First-principles data

Formula; Space group; System; Functional; Remark; Result; measured
In₃B₅N₈; #156; -; LDA; doubtful: it includes the strain energy of another functional's geometry; E_form -0.25 eV/atom; -
Hf₃ZrO₈; #115; -; PBEsol; without LO-TO splitting; highest optical phonon frequency at Γ 669 cm^-1; -
Ru₂GeSi; #4; -; r2SCAN+rVV10; doubtful: the gap is so narrow that the bands may be inverted; direction-averaged hole mass mh (harmonic mean) 1.208 mₑ; -
Na₂BaMgPNO₈; #143; +1.2% uniaxial strain along [11-20]; PBE; -; volume 12.3 A^3/atom; -
GeSSe; #156; -; PBE+D3(BJ); -; calculated energy gap 0.00 eV; -
1T-HfSe2; P-3m1; at 3 GPa; vdW-DF-cx; -; volume 22.7 A^3/atom; -
kappa-Fe₃AlC; -; -; r2SCAN; -; "density of states within about 0.2 eV of the Fermi energy 0.732 states/eV per atom; spin polarisation near the Fermi level -29.06 %; maximum atom-resolved spin moment 1.916 μB"; -
Li₂TiWO₆; #83; -; PBEsol; -; calculated energy gap 1.56 eV; -
WMoS2Se2; Pm; +3% biaxial strain in the (001) plane, other dimensions held; PBE+D3(BJ); -; calculated energy gap 0.51 eV; WMoS2Se2 (alloy, P63/mmc): optical gap 1.74 eV (nanostructure, UV-Vis absorbance)
InGaN₂; #187; on the lattice of InAlN2; r2SCAN; -; "average nearest-neighbor distance ⟨dNN⟩ 2.054 Å; average distance from the Ga site to its 5 nearest neighbors 2.153 Å"; -
AuCuBr₂; #156; -; PBE; -; volume 26.8 A^3/atom; -
TiFe₆Si₆; #65; -; PET-OMat-S (machine-learned potential); -; volume 12.0 A^3/atom; -
CaTi₂GeO₆; #225; at 9 GPa; PBEsol; doubtful; direction-averaged hole mass mh (harmonic mean) 1.224 mₑ; -
CuAuSn; #139; -; PBE; -; volume 18.8 A^3/atom; -
Ba₂Pd₇Hg₃O₁₄; #12; +2.4% uniaxial strain along [001]; PBE; -; "density of states within about 0.4 eV of the Fermi energy 0.196 states/eV per atom; strain energy Es 3.483 meV/atom; uniaxial stress (tension positive) 3.215 GPa"; -
InBAsSb; R3m; -; PBE; -; compression modulus 62 GPa; -
CsRbSr₂I₆; #123; at 2 GPa; PBEsol; -; volume 45.7 A^3/atom; -
LiCaCu₄; #65; +1% biaxial strain in the (100) plane; MACE-MPA-0 (machine-learned potential); -; "strain energy Es 0.735 meV/atom; mean biaxial stress (tension positive) 0.730 GPa"; -
FeCoPtNi; #10; -; r2SCAN; -; net magnetic moment μ 1.47 μB per atom; FeCoPtNi (alloy, Fm-3m): saturation moment per atom 1.452 μB (50 K, isothermal magnetization)
Hf3Ni2Si3; Cmcm; +1.6% biaxial strain in the (010) plane, other dimensions held; r2SCAN; -; "average nearest-neighbor distance ⟨dNN⟩ 2.468 Å; minimum first-shell distance around Ni 2.284 Å; maximum distance from Ni to its first-shell neighbors 2.409 Å"; -
fluorite-type scandium dihydride; #225; +1% biaxial strain in the (001) plane; r2SCAN; without LO-TO splitting; highest optical phonon frequency at Γ 1220 cm^-1; -
Si; I-43m; at 2 GPa; SCC-DFTB (tight binding); -; direction-averaged hole mass mh (harmonic mean) 1.402 mₑ; Si (phase not stated) at ambient pressure: hole mass 0.16 m_e (smallest effective mass)
Hf₃GeO₈; #71; -; PET-OMat-S (machine-learned potential); -; volume 12.0 A^3/atom; -
TiW₇; #10; -; PBE; -; volume 16.1 A^3/atom; -
MgHg₃S₂Te₂; #156; -; PET-OMAD-S (machine-learned potential); without LO-TO splitting; highest optical phonon frequency at Γ 333 cm^-1; -
chromium tribromide; -; free-standing 2D crystal; RPBE; -; calculated energy gap 1.45 eV; -
alpha-tantalum hemicarbide; -; -; PBE; -; E_form -0.65 eV/atom; formation enthalpy -47.2 kcal/mol (298 K)
ferric oxide; #167; +1.5% uniaxial strain along [1-100]; PBE; -; net magnetic moment μ 0.40 μB per atom; unstrained Fe2O3 (α (hematite), R-3c): saturation moment per atom 0.002 μB (in a saturating field, along perpendicular to [111], weak ferromagnetic moment of canted antiferromagnet)
Mo₃VS₈; #44; +3% shear strain between [100] and [001]; vdW-DF; -; density of states within about 0.4 eV of the Fermi energy 0.244 states/eV per atom; -
cubic cesium lead iodide; -; -; MACE-MPA-0+D3(BJ) (machine-learned potential); -; E_form -1.29 eV/atom; CsPbI3 (Pnma): formation enthalpy -538.9 kJ/mol (solution calorimetry in DMSO)
Cd₄SSeTe₂; #111; -; PET-OMat-S+D3(BJ) (machine-learned potential); -; compression modulus 47 GPa; -
SnSb2Te4; -; sheet, +6% uniaxial strain in its plane, at right angles to a shortest lattice vector; LDA; -; ionization potential (IP) 5.10 eV; -